Computed values

DFT-PBE run on 4H-Si (P63/mmc) finished: volume = 20.4 Å^3/atom [expt.: Si (Fd-3m): volume 20.02 Å³/atom (300 K, diffraction)]
DFT-PBEsol run on NbRe (Cmmm) finished: volume = 15.9 Å^3/atom
DFT-r2SCAN run on ScAlGeO (R-3m) finished: volume = 16.2 Å^3/atom
DFT-r2SCAN run on InCu3O2 (Pmma), at a pressure of 4 GPa finished: volume = 14.3 Å^3/atom
SevenNet-0 (machine-learned potential) run on Ba2Ag2PAs (P-6m2) finished: volume = 27.8 Å^3/atom
DFT-PBE run on Hf6ZrN7 (C2/m), +2.4% (001) biaxial strain finished: volume = 12.1 Å^3/atom
PBE+D3(BJ) run on NbMo3S7Se (P3m1), -1% (0001) biaxial strain finished: volume = 17.6 Å^3/atom
r2SCAN+D3(BJ) run on Ga5Al3Se8 (P3m1) finished: volume = 24.6 Å^3/atom
r2SCAN+D3(BJ) run on MgZnCl4 (P-4m2), uniaxial [110] strain of -2% finished: volume = 24.5 Å^3/atom
PET-OMat-S (machine-learned potential) run on ScBN2 (P-3m1) finished: volume = 8.5 Å^3/atom
DFT-PBEsol run on InAg3O2 (Cmme), at a pressure of 8 GPa finished: volume = 15.3 Å^3/atom
DFT-PBEsol run on 2H-ScCuO2 (P63/mmc), -1.2% biaxial strain in the (10-10) plane finished: volume = 12.4 Å^3/atom [expt.: unstrained ScCuO2 (P63/mmc): volume 12.79 Å³/atom (250 K, diffraction)]
DFT-PBEsol run on Ga7AlSb3As5 (Cm) finished: volume = 24.9 Å^3/atom
DFT-PBE run on Ir3Ag2Cu (P3m1) finished: volume = 15.2 Å^3/atom
MACE-MPA-0 (machine-learned potential) run on Rb4FeSbCl12 (P4/mmm) finished: volume = 30.9 Å^3/atom
GFN1-xTB (tight binding) run on NbMoSe4 (Cm), uniaxial [100] strain of +1.5% finished: volume = 18.5 Å^3/atom